Computed values

r²SCAN gives a neutral cobalt antisite on the nickel site in cubic ZrCoNiZn (space group F-43m) (32-atom supercell, referenced to the pure elements) (remark: doubtful: it includes the strain energy of another functional's geometry) a defect formation enthalpy ΔH_f of -1.26 eV.
HSE gives the (100) surface of BaZn2Si2 (space group I4/mmm) (6.7 Å film) a calculated bandgap energy of 0.00 eV.
r²SCAN gives tetragonal Zr6AuAg (space group I4/mmm) a mean density of states in a window of roughly ±0.2 eV centred on E_F of 0.745 states/eV per atom.
BEEF-vdW gives the (001) face of orthorhombic dihafnium nitride (Hf2N) (space group Pnnm) (4.8 Å thick film) a mean density of states in a window of roughly ±0.2 eV centred on E_F of 0.864 states/eV per atom.
r²SCAN predicts that a cadmium-for-gold substitution in tetragonal TiAu2 (space group I4/mmm) (1 of 18 replaced) has a mean density of states in a window of roughly ±0.4 eV centred on E_F of 0.530 states/eV per atom, a spin polarization near E_F of 46.12 %, a net spin magnetisation per cell of 5.587 Bohr magnetons and a maximum spin magnetic moment on a single atom of 0.578 Bohr magnetons.
GGA-PBEsol predicts that tetragonal LaCu2 (space group I41/amd) has a cell volume per atom of 20.1 Å^3/atom. In experiments on LaCu2 (P6/mmm), the volume is 20.76 Å³/atom (diffraction).
r²SCAN gives a tetragonal CaRhP(110) slab (space group I41md) (10.2 Å thick film) a workfunction of 3.73 eV.
r²SCAN predicts that tetragonal Tl2MnBr2Cl4 (space group I4/mmm) has a cell volume per atom of 27.1 Å^3/atom.
N12-SX gives an orthorhombic RbKS(010) slab (space group Pnma) (9.9 Å thick film) an EA of 1.03 eV.
GGA-PBEsol predicts that a phosphorus-for-gallium substitution in zinc-blende gallium arsenide (1 of 16 replaced) has a substitutional energy of 2.39 eV.
PET-OMat-S+D3(BJ) (machine-learned potential) predicts that monoclinic ordered MgGeSb1.5As0.5 (space group C2) has an aggregate shear-wave velocity V_S of 2.051 km s⁻¹ and a Debye temperature from elastic constants of 221.6 K.
vdW-DF-cx predicts that an yttrium-for-lanthanum substitution (site 3 of 4) in tetragonal La9InAl2 (space group P4/mmm) (1 of 18 replaced) (remark: doubtful: it includes the strain energy of another functional's geometry) has a substitutional energy of 0.10 eV.
HSE gives a neutral O vacancy (site 1 of 8) in CdZn7O8 (space group P3m1) (48-atom cell) a calculated largest spacing between adjacent energy levels near the Fermi level of 1.135 eV and a calculated gap between the highest occupied and lowest unoccupied levels of 1.135 eV.
DFT-LDA predicts that a tetragonal Ga2SiSe(110) slab (space group I-42d) (10.0 Å thick film) has an ionization potential (IP) of 5.17 eV.
MACE-MPA-0 (machine-learned potential) gives Zn3CdAs4O14 (space group P1) a heat of formation of -1.43 eV per atom.
r²SCAN gives Sb substituting for Se in cubic Na3PSe4 (space group I-43m) (1 in 16) a net spin magnetisation per cell of 1 Bohr magnetons and a maximum spin magnetic moment on a single atom of 0.279 Bohr magnetons.
optB86b-vdW gives a neutral silicon vacancy (site 3 of 6) in orthorhombic ordered Sn0.125Ge0.125Si0.75 (space group Pmm2) (32-atom host supercell) a net spin magnetisation per cell of 0.001 Bohr magnetons and a maximum spin magnetic moment on a single atom of 0.000 Bohr magnetons.
r²SCAN gives orthorhombic ordered Mg0.25Zn0.75O (space group Pmc21) a lattice constant a of 3.251 Å, a lattice parameter b of 11.24 Å and a lattice parameter c of 5.191 Å.
GGA-PBEsol predicts that a (0001) film of Ni2AgIn2 (about 10 Å thick (on the ordered crystal's own axes), with Pd for the outermost In) has a workfunction of 4.26 eV.
GGA-PBEsol gives orthorhombic CrCoP (space group Pnma) a lattice constant a of 5.618 Å, a lattice parameter b of 3.484 Å, a lattice parameter c of 6.562 Å, a D_calc of 7.337 g/cc, a mean nearest-neighbour (NN) spacing of 2.218 Å and a minimum nearest-neighbour distance of 2.160 Å. Experiment gives it a = 5.765, b = 3.552, c = 6.682 Å (cell quoted from ICSD 622489, on the paper's own axes).
GGA-PBEsol predicts that orthorhombic LaPt2Ge (space group Pnma) has a cell volume per atom of 19.4 Å^3/atom.
BLYP predicts that a tetragonal SrRhCoSi2(100) slab (space group I-4m2) (4.0 Å thick film) has a calculated bandgap energy of 0.00 eV.
HSE gives rhombohedral Sc4Ni2ZnGa (space group R-3m) a calculated bandgap energy of 0.00 eV.
r²SCAN gives Cd4Hf3SnO12 (space group P-1) a cell volume per atom of 12.3 Å^3/atom.
r²SCAN+D3(BJ)+SOC predicts that Mo2S3Te (space group P2/m) has an effective mass of electrons of 0.63 m_e.
MS-PBEl gives a slab cut parallel to the (001) plane of NbGe (ca. 10 Å thick, outermost niobium exchanged for tantalum) a mean density of states in a window of roughly ±0.2 eV centred on E_F of 0.446 states/eV per atom.
HSE gives tetragonal Sr2Pd3InSn4 (space group P-4m2) a mean density of states in a window of roughly ±0.4 eV centred on E_F of 0.364 states/eV per atom.
MS-PBEl predicts that tetragonal RbNa2SbO4 (space group I-42m) has an effective mass of electrons of 0.48 m_e.
optPBE-vdW gives orthorhombic VPd6Cu5 (space group Cmmm) a mean density of states in a window of roughly ±0.4 eV centred on E_F of 0.652 states/eV per atom.
r²SCAN predicts that a lead-for-aluminum substitution (site 5 of 8) in monoclinic ordered AlAs0.875Sb0.125 (space group Cm) (1 of 16 replaced) has a calculated largest spacing between adjacent energy levels near the Fermi level of 0.425 eV and a calculated gap between the highest occupied and lowest unoccupied levels of 0.000 eV.
MS-B86bl gives a sulfur-for-oxygen substitution (site 1 of 4) in trigonal potassium pentavanadate (K3V5O14) (space group P31m) (1 of 28 replaced) a calculated largest spacing between adjacent energy levels near the Fermi level of 1.968 eV and a calculated gap between the highest occupied and lowest unoccupied levels of 1.968 eV.
HSE gives an arsenic-for-tellurium substitution (site 5 of 5) in trigonal Cd4Hg2SeTe5 (space group P3m1) (1 of 15 replaced) (remark: doubtful: the run may have ended in a false, metastable or unconverged electronic or spin state) a calculated largest spacing between adjacent energy levels near the Fermi level of 0.559 eV.